| Crystal | Space group | System | experiment | Method | Remark | Result |
|---|---|---|---|---|---|---|
| TaWSi4 | P4/mmm | (110) surface, 6.8 Å film | - | MS0 | doubtful: it includes the strain energy of another functional's geometry | surface formation energy 2.45 J m⁻² |
| TiNb2Mo4Al | R-3m, No. 166 | neutral Al on the Nb site, 32 atoms per supercell | - | r2SCAN | - | density of electronic states g(E) within roughly 0.4 eV on either side of the Fermi level 0.903 states/eV per atom |
| PdNb2S3Se3 | Cm, No. 8 | two-dimensional (2D) nanosheet, 1 layer thick | - | r2SCAN+D3(BJ) | - | average distance from each atom to its closest neighbor 2.443 Å; thickness d from the bottommost to the topmost atom 3.759 Å; lattice parameter a 3.319 Å; lattice parameter b 18.51 Å |
| Ti3Ru | Fm-3m, No. 225 | (110) face, 11.0 Å slab | - | r2SCAN | - | surface formation energy 2.09 J m⁻² |
| Li5Tl2 | R-3m | Cd substituting for Tl, 1 in 8 | - | LDA | - | density of electronic states g(E) within roughly 0.4 eV on either side of the Fermi level 0.357 states/eV per atom |
| YCuSTe | P21/c, No. 14 | - | - | SevenNet-0+D3(BJ) (machine-learned potential) | - | Hill-averaged shear modulus GH 25.34 GPa; Young's modulus (Voigt–Reuss–Hill average) 68.35 GPa; ν (Hill average) 0.348; aggregate compressional wave velocity VP 4.190 km s⁻¹; speed of sound (shear waves, polycrystal) 2.020 km s⁻¹; Debye temperature from elastic wave velocities 245.6 K |
| ScNbAs | P4/nmm, No. 129 | - | - | r2SCAN+SOC | - | density of electronic states g(E) within roughly 0.4 eV on either side of the Fermi level 0.599 states/eV per atom |
| Fe2PtPdSi2 | P4mm, No. 99 | Zn incorporated on the Fe sublattice, sublattice concentration 1/8 | - | HSE12s | - | density of electronic states g(E) within roughly 0.4 eV on either side of the Fermi level 0.281 states/eV per atom; spin polarisation in the vicinity of the Fermi level -5.12 %; net μ_spin per cell 20.83 Bohr magnetons; maximum site-projected spin moment 3.381 Bohr magnetons |
| NbVO5 | Pnma, No. 62 | Ge incorporated on the Nb sublattice, sublattice concentration 1/4 | - | HSE06 | - | calculated largest gap near EF 3.143 eV; calculated energy separation between the highest filled and lowest empty states 0.000 eV |
| Mg2Cd5STe6 | Cm, No. 8 | Se incorporated on the Te sublattice (site 5 of 6), sublattice concentration 1/12 | - | r2SCAN+SOC | doubtful: it includes the strain energy of another functional's geometry | substitutional energy -0.46 eV |
| ordered Mg0.5Cd0.5S | P-4m2, No. 115 | neutral Cd vacancy, 32 atoms per supercell | - | HSE06 | - | calculated largest gap near EF 2.440 eV; calculated energy separation between the highest filled and lowest empty states 0.243 eV; net μ_spin per cell 2 Bohr magnetons; maximum site-projected spin moment 0.331 Bohr magnetons |
| Pt5Sn | C2/m, No. 12 | - | - | optPBE-vdW | - | calculated bandgap 0.00 eV |
| VCr5W2 | C2, No. 5 | - | - | TM | - | density of electronic states g(E) within roughly 0.4 eV on either side of the Fermi level 0.611 states/eV per atom |
| La2S2Po | P-3m1, No. 164 | Bi incorporated on the Po sublattice, 16.7% Bi doping | - | SOGGA | doubtful: the moment doesn't fit the electron count, so bands are partly filled on this k-mesh | net μ_spin per cell 0.540 Bohr magnetons; maximum site-projected spin moment 0.135 Bohr magnetons |
| CuIrS2 | P2/m | - | - | MACE-MPA-0 (machine-learned potential) | without LO-TO splitting | top zone-centre optical mode 382 cm^-1 |
| ordered InAs0.5Sb0.5 | Pmc21, No. 26 | (110) face, 11.6 Å slab | InAs0.5Sb0.5 (alloy, zinc blende, F-43m): band gap = 0.11 eV (film, 5 K, magneto-infrared transmission) | PBEsol | - | calculated bandgap 0.56 eV |